First-principles data

Crystal & Space group & lab value & Theory & Energy of formation [eV per atom] \\
\hline
CuAu8As & P-31m, No. 162 & - & PBEsol & 0.12 \\
Pt6SnTe & I4mm & - & r2SCAN & -0.19 \\
B11 TiAg & P4/nmm, No. 129 & formation enthalpy = -3.199 kJ/mol (powder, direct synthesis calorimetry) & r2SCAN & -0.06 \\
Ta2FeIrGeSb & Pmn2_1, No. 31 & - & r2SCAN+rVV10 & -0.42 \\
BaSrTa2O7 & Immm, No. 71 & - & HSE06 & -3.15 \\
LiTi2O2N & P6_3/mmc, No. 194 & - & r2SCAN & -2.55 \\
LiCe2AlV4O16 & C2/m, No. 12 & - & HSE06 & -2.71 \\
Sr6Mn2Fe2O13 & Pc, No. 7 & - & r2SCAN+U & -2.59 \\